DFT results

Experimentally, CaBr2 (Pnnm) has a volume of 32.74 Å³/atom (diffraction). CaCl2-type CaBr₂ was studied in vdW-DF3-opt2, where its volume equals 31.8 Å³ per atom.